[MACE-MPA-0+D3(BJ) (machine-learned potential)] HfSSe (P3m1), +0.5% biaxial strain in the (0001) plane: volume = 22.9 Å3/atom
[PBEsol] Ag3Cu3SnSb (Pmm2), at 8 GPa: volume = 15.4 Å3/atom
[SevenNet-0 (machine-learned potential)] Mg3ZnS4 (Pm-3m): volume = 17.6 Å3/atom
[PBE] Li3Ga3NbO8 (R-3m): volume = 10.5 Å3/atom
[GFN1-xTB (tight binding)] ordered Si₂.₅Ge₀.₅N₄ (Pm), +1.5% uniaxial strain along [100]: volume = 11.6 Å3/atom
[SevenNet-0 (machine-learned potential)] MgSn4S3Se2 (Cm): volume = 25.1 Å3/atom
[GFN1-xTB (tight binding)] rock-salt aluminium arsenide, -3% biaxial strain in the (001) plane: volume = 15.7 Å3/atom [measured: unstrained AlAs (F-43m): volume = 22.67 Å³/atom (diffraction)]
[PBE+D3] ordered MgS₀.₅Se₀.₅ (R3m): volume = 24.7 Å3/atom
[PET-MAD-S 1.6 (machine-learned potential)] Ta₂NbCrN₄ (P3m1), +2.4% biaxial strain in the (0001) plane: volume = 12.4 Å3/atom
[PET-MAD-S 1.6 (machine-learned potential)] Hg2NF (R3m): volume = 19.3 Å3/atom
[EAM (force field)] Co3Al (Pmmn): volume = 12.3 Å3/atom
[rVV10] HfPtSe4 (P2/m): volume = 24.1 Å3/atom
[PBEsol] HfGe₂SiO₈ (Cmmm), +3.6% uniaxial strain along [010]: volume = 10.1 Å3/atom
[PET-OMAD-S (machine-learned potential)] ordered Al₀.₅In₀.₅N (P4/mmm): volume = 10.7 Å3/atom
[PBEsol] ordered ZnS₀.₅Te₀.₅ (R3m): volume = 23.5 Å3/atom
[PBEsol] ScIn₂GaO₆ (R3), -1.5% biaxial strain in the (10-10) plane: volume = 11.5 Å3/atom
[r2SCAN] SrAl₄ (I4/mmm), +1.6% biaxial strain in the (100) plane: volume = 22.6 Å3/atom
[LDA] cubic cadmium(II) sulfide (F4̄3m): volume = 24.2 Å3/atom [measured: volume = 24.81 Å³/atom (diffraction)]
[r2SCAN] ordered Hf₀.₂₅Zr₀.₇₅C (Pm3̄m), -2% uniaxial strain along [111]: volume = 12.8 Å3/atom
[CHGNet 0.3.0 (machine-learned potential)] Ba2BiTaO6 (P4/mmm): volume = 16.4 Å3/atom
[LDA] SnHgSeTe (R3m): volume = 30.0 Å3/atom
[r2SCAN] ordered In₀.₂₅Al₀.₅Ga₀.₂₅As₀.₇₅Sb₀.₂₅ (P1): volume = 25.7 Å3/atom
[PET-MAD-S 1.6 (machine-learned potential)] BeY₃PS₄ (P4̄3m), -4.5% biaxial strain in the (001) plane: volume = 22.0 Å3/atom
[PBEsol] AlCu (R3̄m), +2.4% uniaxial strain along [0001]: volume = 13.5 Å3/atom [measured: unstrained AlCu (C2/m): volume = 14.03 Å³/atom (diffraction)]